Simulation summary

Zr₇Cr [Cmmm], at the lattice parameters of Ta₇Cr
functional: SevenNet-0 (machine-learned potential)
remark: without LO-TO splitting
top optical phonon: 188 cm-1

barium disulfide [Immm]
functional: N12
remark: without LO-TO splitting
top optical phonon: 492 cm-1
measured: BaS2 (C2/c): highest zone-centre phonon 474 cm⁻¹ (nanostructure, Raman)

monoclinic aluminum orthoniobate, under biaxial strain of -1% in the (001) plane
functional: PBEsol
remark: without LO-TO splitting
top optical phonon: 923 cm-1

CrRh3 [Pm-3m]
functional: rVV10
remark: without LO-TO splitting
top optical phonon: 224 cm-1